Simulation summary

Compound	Space group	System	Functional	Result	experiment
cubic NbW3	Pm-3m	at the lattice parameters of NbIr3	GGA-PBEsol	D(E) averaged from about 0.2 eV below to about 0.2 eV above E_F 1.235 states/eV per atom; average band velocity magnitude at E_F 4.167 10⁵ m/s; elastic modulus C12 602.2 GPa; elastic modulus C44 -213.3 GPa	-
LaRuSi3	I4mm	-	r²SCAN	D(E) averaged from about 0.2 eV below to about 0.2 eV above E_F 0.353 states/eV per atom; direction-averaged Drude plasma frequency 4.261 eV; in-plane Drude plasma frequency 3.831 eV; intraband plasma frequency ω_p (E ∥ c) 5.011 eV; directionally averaged resistivity–mean free path product 17.00 10⁻¹⁶ Ω m²; ρ_0λ within the basal plane 20.80 10⁻¹⁶ Ω m²	-
MoP	P-6m2	-	GGA-PBEsol	D(E) averaged from about 0.2 eV below to about 0.2 eV above E_F 0.390 states/eV per atom; average band velocity magnitude at E_F 6.220 10⁵ m/s; G_VRH 145.6 GPa; Hill Young's modulus E_H 362.7 GPa; elastic modulus C11 366.1 GPa; elastic modulus C12 132.1 GPa	-
NiCu2Ag	P4/mmm	-	GGA-PBEsol	D(E) averaged from about 0.2 eV below to about 0.2 eV above E_F 0.539 states/eV per atom; G_VRH 53.84 GPa; Hill Young's modulus E_H 145.6 GPa; elastic modulus C11 205.3 GPa; elastic modulus C12 138.6 GPa; elastic modulus C13 148.7 GPa	-
Ti2CS	P63/mmc	-	DFT-LDA	D(E) averaged from about 0.2 eV below to about 0.2 eV above E_F 0.242 states/eV per atom	-
TiCu	P4/mmm	on the lattice of TiAl	r²SCAN	D(E) averaged from about 0.2 eV below to about 0.2 eV above E_F 0.872 states/eV per atom; average band velocity magnitude at E_F 4.367 10⁵ m/s; spin polarisation in the vicinity of the Fermi level 14.72 %	-
tetragonal CaMo2As2	I4/mmm	-	GGA-PBEsol	D(E) averaged from about 0.2 eV below to about 0.2 eV above E_F 0.703 states/eV per atom	-
white tin (tin)	-	(001) in-plane biaxial strain of -1%	GGA-PBE	D(E) averaged from about 0.2 eV below to about 0.2 eV above E_F 0.455 states/eV per atom; average band velocity magnitude at E_F 12.97 10⁵ m/s	-
hexagonal YCdGe	P6_3/mmc	-	GGA-PBE	D(E) averaged from about 0.2 eV below to about 0.2 eV above E_F 0.501 states/eV per atom	-
B2 YZn	Pm-3m	ε_[001] = -1.5%, uniaxial	GGA-PBEsol	D(E) averaged from about 0.2 eV below to about 0.2 eV above E_F 1.154 states/eV per atom; average band velocity magnitude at E_F 2.846 10⁵ m/s; direction-averaged Drude plasma frequency 4.050 eV; in-plane Drude plasma frequency 4.137 eV; intraband plasma frequency ω_p (E ∥ c) 3.871 eV; directionally averaged resistivity–mean free path product 10.27 10⁻¹⁶ Ω m²	-
H-phase Ti2AlN	-	(0001) in-plane biaxial strain of -1.2%	WC	D(E) averaged from about 0.2 eV below to about 0.2 eV above E_F 0.453 states/eV per atom; E_strain 4.161 meV per atom; average in-plane normal stress (+ tensile, − compressive) -4.263 GPa	-
trigonal Hf2TiC3	P-3m1	-	GGA-PBEsol	D(E) averaged from about 0.2 eV below to about 0.2 eV above E_F 0.147 states/eV per atom; G_VRH 183.5 GPa; Hill Young's modulus E_H 442.7 GPa; elastic modulus C11 491.4 GPa; elastic modulus C12 125.5 GPa; elastic modulus C13 138.3 GPa	-
Ba2N	R-3m	+6.75% shear strain between [11-20] and [0001]	GGA-PBEsol	D(E) averaged from about 0.2 eV below to about 0.2 eV above E_F 0.671 states/eV per atom; average band velocity magnitude at E_F 2.757 10⁵ m/s; direction-averaged Drude plasma frequency 2.234 eV; directionally averaged resistivity–mean free path product 28.41 10⁻¹⁶ Ω m²; E_strain 0.258 meV per atom; shearing stress 0.038 GPa	-
IrO2	P42/mnm	+2.4% biaxial strain in the (001) plane, other dimensions held	DFT-LDA	D(E) averaged from about 0.2 eV below to about 0.2 eV above E_F 0.511 states/eV per atom	-
W2Ge3	I4/mmm	-	GGA-PBEsol	D(E) averaged from about 0.2 eV below to about 0.2 eV above E_F 0.511 states/eV per atom; direction-averaged Drude plasma frequency 4.773 eV; in-plane Drude plasma frequency 4.804 eV; intraband plasma frequency ω_p (E ∥ c) 4.711 eV; directionally averaged resistivity–mean free path product 13.45 10⁻¹⁶ Ω m²; ρ_0λ within the basal plane 12.09 10⁻¹⁶ Ω m²	-
AlB2-type scandium diboride	-	-	GGA-PBEsol	D(E) averaged from about 0.2 eV below to about 0.2 eV above E_F 0.307 states/eV per atom; average band velocity magnitude at E_F 6.070 10⁵ m/s; direction-averaged Drude plasma frequency 5.688 eV; in-plane Drude plasma frequency 5.821 eV; intraband plasma frequency ω_p (E ∥ c) 5.411 eV; directionally averaged resistivity–mean free path product 9.633 10⁻¹⁶ Ω m²	-
NiAs-type SnCu	P6_3/mmc	[0001] axis strained by +2%, remaining dimensions unchanged	PW91	D(E) averaged from about 0.2 eV below to about 0.2 eV above E_F 0.347 states/eV per atom; average band velocity magnitude at E_F 11.53 10⁵ m/s; E_strain 3.331 meV per atom; longitudinal stress in uniaxial tension (+) or compression (−) 2.636 GPa	-
B2 CoAl	Pm-3m	+1.6% biaxial strain in the (001) plane	GGA-PBE	D(E) averaged from about 0.2 eV below to about 0.2 eV above E_F 0.484 states/eV per atom; average band velocity magnitude at E_F 2.974 10⁵ m/s; direction-averaged Drude plasma frequency 3.917 eV; in-plane Drude plasma frequency 3.975 eV; intraband plasma frequency ω_p (E ∥ c) 3.796 eV; directionally averaged resistivity–mean free path product 16.88 10⁻¹⁶ Ω m²	-
Cu	Fm-3m	+1.5% biaxial strain in the (001) plane	RPBE	D(E) averaged from about 0.2 eV below to about 0.2 eV above E_F 0.300 states/eV per atom; average band velocity magnitude at E_F 11.15 10⁵ m/s; direction-averaged Drude plasma frequency 8.930 eV; in-plane Drude plasma frequency 8.942 eV; intraband plasma frequency ω_p (E ∥ c) 8.905 eV; directionally averaged resistivity–mean free path product 6.964 10⁻¹⁶ Ω m²	unstrained Cu (Fm-3m): plasma energy 9.3 eV (bulk, Drude parameter), plasma energy 8.8 eV (Drude fit to optical data)
rock-salt zinc telluride	-	-	GGA-PBE	D(E) averaged from about 0.2 eV below to about 0.2 eV above E_F 0.503 states/eV per atom; average band velocity magnitude at E_F 6.308 10⁵ m/s; relative energy vs. the sphalerite-type polymorph 299.2 meV per atom	-
RuPtAgGa	F-43m	-	AM05	D(E) averaged from about 0.2 eV below to about 0.2 eV above E_F 0.927 states/eV per atom; average band velocity magnitude at E_F 3.357 10⁵ m/s	-
cubic lutetium dihydride	Fm-3m	at the lattice parameters of ScH2	WC	D(E) averaged from about 0.2 eV below to about 0.2 eV above E_F 0.174 states/eV per atom; average band velocity magnitude at E_F 7.557 10⁵ m/s	-
tetragonal SrRh2P2	I4/mmm	-	DFT-LDA	D(E) averaged from about 0.2 eV below to about 0.2 eV above E_F 0.569 states/eV per atom	-
tetragonal ordered Ta0.25Nb0.75	P4/mmm	-	GGA-PBE	D(E) averaged from about 0.2 eV below to about 0.2 eV above E_F 1.475 states/eV per atom; average band velocity magnitude at E_F 4.846 10⁵ m/s	-
Heusler ScPd2Al	Fm-3m	on the lattice of ScPd2Ga	DFT-LDA	D(E) averaged from about 0.2 eV below to about 0.2 eV above E_F 0.466 states/eV per atom; average band velocity magnitude at E_F 6.333 10⁵ m/s	-
hexagonal WSiC2	P6_3mc	-	r²SCAN	D(E) averaged from about 0.2 eV below to about 0.2 eV above E_F 0.324 states/eV per atom	-
L12 Pt3Y	Pm-3m	-	r²SCAN	D(E) averaged from about 0.2 eV below to about 0.2 eV above E_F 0.669 states/eV per atom; average band velocity magnitude at E_F 4.236 10⁵ m/s; direction-averaged Drude plasma frequency 5.026 eV; directionally averaged resistivity–mean free path product 10.94 10⁻¹⁶ Ω m²	-
YB6	Pm-3m	+4.5% biaxial strain in the (001) plane	LAK	D(E) averaged from about 0.2 eV below to about 0.2 eV above E_F 0.129 states/eV per atom	-
Be	P63/mmc	-2.4% uniaxial strain along [0001]	PBE+D3(BJ)	D(E) averaged from about 0.2 eV below to about 0.2 eV above E_F 0.052 states/eV per atom	-
Mo	Im-3m	-	GGA-PBE	D(E) averaged from about 0.2 eV below to about 0.2 eV above E_F 0.633 states/eV per atom; average band velocity magnitude at E_F 7.740 10⁵ m/s; G_VRH 117.5 GPa; Hill Young's modulus E_H 306.5 GPa; elastic modulus C11 460.5 GPa; elastic modulus C12 161.6 GPa	shear modulus 125.6 GPa (bcc, polycrystal, 293 K), Young's modulus 324 GPa (bcc), C11 460 GPa (bcc), C12 163 GPa (body-centered cubic, quoted earlier experiment)
cubic YAg2Al	Fm-3m	-	LAK	D(E) averaged from about 0.2 eV below to about 0.2 eV above E_F 0.331 states/eV per atom; average band velocity magnitude at E_F 6.907 10⁵ m/s	-
K	Fm-3m	-	GGA-PBEsol	D(E) averaged from about 0.2 eV below to about 0.2 eV above E_F 0.756 states/eV per atom; average band velocity magnitude at E_F 8.096 10⁵ m/s; direction-averaged Drude plasma frequency 4.220 eV; directionally averaged resistivity–mean free path product 21.87 10⁻¹⁶ Ω m²	K (Im-3m): plasma energy 3.84 eV (300 K, extrapolated from infrared, Drude fit from infrared)